At the SevenNet-l3i5 (machine-learned potential) level, tantalum niobium vanadium selenide (Ta2NbVSe16) in No. 97 shows a V/N of 23.3 Å³ per atom.

At the PBE+D3(BJ) level, tantalum tungsten sulfide (Ta2WS6) in No. 8 shows a V/N of 18.1 Å³ per atom.

At the PET-OMat-S (machine-learned potential) level, In4As3P in Cm shows a V/N of 28.9 Å³ per atom.

According to DFT-PBE, Sc2Ta2Al3GaSi4 in C2 has a V/N of 16.6 Å³ per atom.

At the DFT-PBEsol level, ordered In0.5Ga0.5P in No. 31 shows a V/N of 22.6 Å³ per atom.

According to SevenNet-l3i5 (machine-learned potential), ordered Sn0.8Ge0.2Se0.2Te0.8 in No. 160 has a V/N of 31.3 Å³ per atom.

At the MACE-MPA-0+D3(BJ) (machine-learned potential) level, aluminum tantalum oxide (AlTaO4) in No. 13 shows a V/N of 10.2 Å³ per atom. In experiments on AlTaO4 (C2/m), the volume is 11.73 Å³/atom (diffraction).

According to PBE+U, sodium indium vanadium oxide (Na4InVO6) in No. 8 has a V/N of 15.7 Å³ per atom.

At the DFT (LDA) level, ordered GaTe0.5Se0.5 in No. 156 shows a V/N of 26.0 Å³ per atom.

At the DFT-PBE level, ordered In0.75Ga0.25P0.75As0.25 in No. 6 shows a V/N of 25.8 Å³ per atom.

According to rev-vdW-DF2, HfSnS4 in C2/m has a V/N of 22.8 Å³ per atom.

At the DFT-r2SCAN level, TiSi3O8 in No. 156 shows a V/N of 18.6 Å³ per atom.